First-principles data

When As₃FO₄ in #1 is calculated with HSE06, the calculated energy band gap is 4.65 eV. When I₅P in #194 is calculated with HSE06+D3, the calculated energy band gap is 0.00 eV. We ran r²SCAN on CGa₂Hf₆N in #225 and found that its calculated energy band gap is 0.00 eV. In experiments on As2Se2Te (amorphous), the optical gap is 1.01 eV (optical absorption edge). We ran HSE06 on As₂Se₂Te in #5 and found that its calculated energy band gap is 0.88 eV. When AcBi2O4I in P4/mmm is calculated with r2SCAN+rVV10, the calculated energy band gap is 1.53 eV. When AgAuF₆ in #148 is calculated with HSE06, the calculated energy band gap is 1.38 eV. When Cs₂S₅Si₂ in #121 is calculated with PBE, the calculated energy band gap is 2.90 eV. We ran PBE0 on BrF₆K in #216 and found that its calculated energy band gap is 5.97 eV. We ran HSE06 on GeLiO₄Sc in #62 and found that its calculated energy band gap is 5.96 eV. We ran HSE06 on Mg₇S₁₀Y₂ in #2 and found that its calculated energy band gap is 3.09 eV. We ran DD-r2SCANH on K₃P₇S₁₉ in #4 and found that its calculated energy band gap is 3.50 eV. When BiI3-type ErI₃ is calculated with r2SCAN+rVV10 (remark: 4f levels left out), the calculated energy band gap is 3.24 eV. We ran HSE06 on K3Pd(CN)3 in P-62m and found that its calculated energy band gap is 2.88 eV. Experiment gives CuS3ScSr (Cmcm) a band gap of 2.24 eV (powder, diffuse reflectance). We ran r2SCAN+rVV10 on CuS₃ScSr in #63 and found that its calculated energy band gap is 1.13 eV. We ran HSE06 on O₁₁S₂TeZn₃ in #1 and found that its calculated energy band gap is 5.19 eV. We ran HSE06 on BBiO₃ in #161 and found that its calculated energy band gap is 3.95 eV.